With PET-OMat-S (machine-learned potential), we obtain for Ge3C (P-4m2) a volume of 17.4 Å³ per atom.
With PBEsol, we obtain for a neutral interstitial Li atom (Li_i) in Si2CGe (No. 115) (32-site supercell) a largest shift of a host atom of 0.083 Å.
Calculations on a 2D slab of chromium thiobromide (CrSBr) (No. 59) (2-layer slab) with LDA yield an ionization potential of 5.80 eV.
With PBE, we obtain for marcasite-type RuSb2 (Pnnm) a lattice constant a of 6.018 Å, a lattice constant b of 6.744 Å and a lattice constant c of 3.223 Å. Experimentally, RuSb2 (Pnnm) has a = 5.951, b = 6.674, c = 3.179 Å (X-ray diffraction, on the paper's own axes).